First-principles data

- orthorhombic Al1 La2 Si1 (#26): PET-OMAD-S (machine-learned potential) volume 26 Å³ per atom
- rhombohedral Cu3 Ni1 Rh1 Ta1 (#160): DFT-PBEsol volume 12 Å³ per atom
- Ta5Nb3Co (Imm2): hybrid DFT (HSE06) volume 17 Å³ per atom
- orthorhombic Nb2 S8 Ta1 W1 (#25): r2SCAN+D3(BJ) volume 19 Å³ per atom
- tetragonal Hg1 Na2 Se4 Sn1 (#82): DFT-PBEsol volume 30 Å³ per atom
- Ba2NiH4 (I4/mmm): DFT-PBEsol volume 16 Å³ per atom
- orthorhombic Mg1 Si1 Sr1 (#62): CHGNet 0.3.0+D3(BJ) (machine-learned potential) volume 24 Å³ per atom
- Fe5Al6 (Immm): MACE-MPA-0 (machine-learned potential) volume 13 Å³ per atom
- monoclinic As1 La2 Se1 (#15): DFT-PBEsol volume 28 Å³ per atom
- TiSiC2 (P3m1): MACE-MPA-0+D3(BJ) (machine-learned potential) volume 11 Å³ per atom
- NpAsS (P4/nmm): PET-OMat-S (machine-learned potential) volume 20 Å³ per atom
- SrCaPdGa (Amm2): DFT-PBEsol volume 27 Å³ per atom
- monoclinic As5 Sb3 Te6 (#6): DFT (LDA) (remark: doubtful: it relaxed to a cell whose proportions differ from the given one's by over 8%) volume 27 Å³ per atom
- rhombohedral Be1 Cl6 Ge1 K1 Na1 (#146): DFT (r2SCAN) volume 28 Å³ per atom
- tetragonal ordered Ta1.5Nb1.5In (#107): DFT-PBEsol volume 18 Å³ per atom
- orthorhombic Al3 Ni3 Pt1 Ru1 (#38): DFT (r2SCAN) volume 12 Å³ per atom
- orthorhombic Ag5 Au2 Cu1 (#25): DFT-PBEsol volume 16 Å³ per atom
- Zr4Co (Ibam): DFT (r2SCAN) volume 21 Å³ per atom
- Mg2Ag3PdZn2 (Fmmm): PET-OMat-S (machine-learned potential) volume 17 Å³ per atom
- hexagonal Cd1 La1 Pd1 (#189): PET-OMAD-S (machine-learned potential) volume 23 Å³ per atom
- SrNbO3 (I4/mcm): DFT (r2SCAN) volume 13 Å³ per atom; vs experimental value: SrNbO3 (Pnma): volume = 13.07 Å³/atom (diffraction)
- tetragonal Ge4 Hf1 Pd2 Ti1 (#99): DFT (r2SCAN) volume 16 Å³ per atom
- triclinic ordered In0.5Al0.5Se (#2): DFT (r2SCAN) volume 28 Å³ per atom
- monoclinic Ca1 Mg4 O6 Sr1 (#12): DFT-PBEsol volume 12 Å³ per atom
- tetragonal Ag2 Cl3 Na1 (#139): MS-PBEl volume 23 Å³ per atom
- triclinic Cu2 Ge1 S2 Te2 Zn1 (#1): hybrid DFT (HSE06) volume 23 Å³ per atom
- cubic Bi3 Ga4 Sb1 (#215): PET-MAD-S 1.6 (machine-learned potential) volume 31 Å³ per atom
- AlInB4N2Sb4 (Cm): DFT-PBEsol volume 17 Å³ per atom
- hexagonal Ba1 Ca1 Ge4 Rh6 (#191): DFT-PBEsol volume 17 Å³ per atom
- orthorhombic Ag3 Sn1 (#63): hybrid DFT (HSE06) volume 20 Å³ per atom; vs experimental value: Ag3 Sn1 (Pmmn): volume = 18.49 Å³/atom (diffraction)
- monoclinic S3 Se1 Sn1 Zr1 (#8): HSE06+D3 volume 24 Å³ per atom
- monoclinic Nb2 S11 Se1 Ta2 (#6): r2SCAN+D3(BJ) volume 19 Å³ per atom